Simulation summary

According to r2SCAN+SOC, NbW$_4$ in I4/m has a D(E) averaged from about 0.2 eV below to about 0.2 eV above E$_F$ of 0.365 states/eV per atom.
According to DFT (LDA), Cu$_5$Ge in R32 (+2.4% biaxial strain in the (0001) plane) has a D(E) averaged from about 0.2 eV below to about 0.2 eV above E$_F$ of 0.300 states/eV per atom, a ΔE vs. the undeformed cell of 11.62 meV per atom and a mean in-plane normal stress in the tension-positive convention of 6.074 GPa.
In the lab, unstrained Co2FeSi (L2_1 full Heusler, Fm-3m) shows an ordered moment of 2.6 μB (for Fe, 300 K, XMCD at L2). According to rSCAN, Co2FeSi in Fm-3m (+2.25% biaxial strain in the (001) plane) has a D(E) averaged from about 0.2 eV below to about 0.2 eV above E$_F$ of 0.192 states/eV per atom, a mean magnitude of the group velocity on the Fermi surface of 8.288 10⁵ m/s, a spin polarisation near the Fermi level of 50.93 % and a largest local magnetic moment (spin contribution) of 3.107 μ_B.
According to r2SCAN+rVV10, Ni$_5$Al$_3$ in Cmmm (+2% biaxial strain in the (100) plane, other dimensions held) has a D(E) averaged from about 0.2 eV below to about 0.2 eV above E$_F$ of 0.506 states/eV per atom, a ΔE vs. the undeformed cell of 11.24 meV per atom and a mean in-plane normal stress in the tension-positive convention of 7.443 GPa.
At the rev-vdW-DF2 level, Heusler Rh2CuSn in Fm-3m shows a D(E) averaged from about 0.2 eV below to about 0.2 eV above E$_F$ of 0.457 states/eV per atom and a mean magnitude of the group velocity on the Fermi surface of 4.707 10⁵ m/s.
According to DFT (r2SCAN), MoZn$_2$Al in P4/mmm (+3% shear strain between [100] and [001]) has a D(E) averaged from about 0.2 eV below to about 0.2 eV above E$_F$ of 0.552 states/eV per atom, a mean magnitude of the group velocity on the Fermi surface of 3.775 10⁵ m/s, a ΔE vs. the undeformed cell of 4.422 meV per atom and a τ of 3.280 GPa.
According to DFT-PBEsol, Sc$_2$IrCu in Fm$\bar{3}$m has a D(E) averaged from about 0.2 eV below to about 0.2 eV above E$_F$ of 0.590 states/eV per atom, a mean magnitude of the group velocity on the Fermi surface of 4.833 10⁵ m/s, a Drude ħω_p (rms average over x, y and z) of 4.888 eV and a ρ$_{0λ}$ averaged over transport directions of 10.93 10⁻¹⁶ Ω m².
According to LDA (VWN), LaRhNiGa$_2$ in I$\bar{4}$m2 has a D(E) averaged from about 0.2 eV below to about 0.2 eV above E$_F$ of 0.740 states/eV per atom.